YRu3B2 (P6/mmm) / r²SCAN / Drude plasma energy: 4.5 eV / v_F,rms: 0.42 ×10⁶ m/s / N(E_F) for both spins: 0.58 per eV per atom / electron–phonon mass-enhancement parameter λ: 0.66 / electron–phonon transport coupling constant λ_tr: 0.72 / λ_tr-weighted median phonon energy: 16 meV; vs expt.: electron–phonon coupling constant = 0.43 (polycrystal, by McMillan's formula, inverted McMillan formula)
SrZnSi (P63/mmc) / r²SCAN / plasma energy ħω_p along a: 2.0 eV / c-axis plasma frequency: 0.92 eV
Cu3Ti-type Cu3Sn / PBEsol+SOC / Drude plasma energy: 7.3 eV / v_F,rms: 1.05 ×10⁶ m/s / N(E_F) for both spins: 0.26 per eV per atom / electron–phonon mass-enhancement parameter λ: 0.27 / electron–phonon transport coupling constant λ_tr: 0.28 / λ_tr-weighted median phonon energy: 13 meV
YB12 (Fm-3m) / r²SCAN / Drude plasma energy: 5.4 eV / v_F,rms: 1.09 ×10⁶ m/s / logarithmic average phonon frequency ω_log: 45 meV / root-mean-square phonon energy ħω_2 weighted by electron–phonon coupling: 63 meV / λ⟨ω²⟩: 1100 meV² / phonon energy at 50% of the integrated e-ph coupling strength λ: 43 meV
hcp Ag / r²SCAN / plasma energy ħω_p along a: 9.3 eV / c-axis plasma frequency: 9.2 eV; vs expt.: Ag (Fm-3m): plasma energy = 9 eV (approximate, Drude plasma energy), plasma energy = 9 eV
Sm2Pd2Pb (P4/mbm) / r²SCAN / Drude plasma energy: 4.0 eV / v_F,rms: 0.54 ×10⁶ m/s / N(E_F) for both spins: 0.49 per eV per atom / electron–phonon mass-enhancement parameter λ: 0.41 / electron–phonon transport coupling constant λ_tr: 0.45 / λ_tr-weighted median phonon energy: 8.8 meV
Ba2PdPtIn4 (Amm2) / r²SCAN / plasma energy ħω_p along a: 3.9 eV / plasma frequency along the b axis: 3.8 eV / c-axis plasma frequency: 3.5 eV
Tm2AlSi2 (Immm) / r²SCAN / Drude plasma energy: 4.3 eV / v_F,rms: 0.52 ×10⁶ m/s / N(E_F) for both spins: 0.51 per eV per atom / electron–phonon mass-enhancement parameter λ: 0.46 / electron–phonon transport coupling constant λ_tr: 0.46 / λ_tr-weighted median phonon energy: 23 meV